Computed values

With HSE06, we obtain for MgIn$_2$O$_4$ (magnesium indium oxide) (P4$_1$22) a calculated energy band gap of 3.05 eV.
Calculations on corundum-type vanadium sesquioxide (R-3c) with HSE06 yield a calculated energy band gap of 1.70 eV. Measurements on V2O3 (C2/c) find a band gap of 0.6 eV (at an unstated temperature).
Calculations on SrMg$_2$P$_2$ (P-3m1) with HSE06 yield a calculated energy band gap of 2.11 eV.
Calculations on BaSrSb2O6 (R3) with r²SCAN yield a calculated energy band gap of 1.33 eV.
Calculations on Cr$_2$B$_9$P$_{13}$ (Amm2) with HSE06 yield a calculated energy band gap of 0.53 eV.
Calculations on cubic distrontium silicide (Fm-3m) (start: r²SCAN) with GW (G0W0@r²SCAN) yield a calculated energy band gap of 1.00 eV.
With HSEsol, we obtain for La2Sm2CdZnPdPtO12 (P-1) (remark: 4f levels left out) a calculated energy band gap of 3.09 eV.
Calculations on TlLaMgWO$_6$ (P2$_1$/m) with HSE06 yield a calculated energy band gap of 3.48 eV.